Computed values

We ran MS2 on blue vitriol (CuSO₄·5H₂O) and found that its Cu spin magnetic moment ms is 0.77 μ_B.
We ran r²SCANh on CuB2O4 [I-42d] and found that its Cu spin magnetic moment ms is 0.74 μ_B.
When monoclinic CuCdSe₂O₆ [P2₁/c] is calculated with r²SCAN+D3, the Cu spin magnetic moment ms is 0.68 μ_B.
We ran PBE0 on cubic Ti₄CdCu₃O₁₂ [Im3̄] and found that its Cu spin magnetic moment ms is 0.74 μ_B.
We ran HSEsol on tolbachite (copper dichloride) [C2/m] and found that its Cu spin magnetic moment ms is 0.64 μ_B. In the lab, it shows an ordered moment of 0.5 μB (for Cu, at 2 K, by neutron diffraction, on a powder).
When tetragonal CuAs₂O₄ (copper(II) metaarsenite) [P4₂/mbc] is calculated with SCAN, the Cu spin magnetic moment ms is 0.71 μ_B.
We ran BEEF-vdW on CuSiO₃·H₂O dioptase and found that its Cu spin magnetic moment ms is 0.62 μ_B.
When orthorhombic Cs₂CuCl₄ (caesium tetrachlorocuprate) [Pnma] is calculated with revPBE, the Cu spin magnetic moment ms is 0.52 μ_B.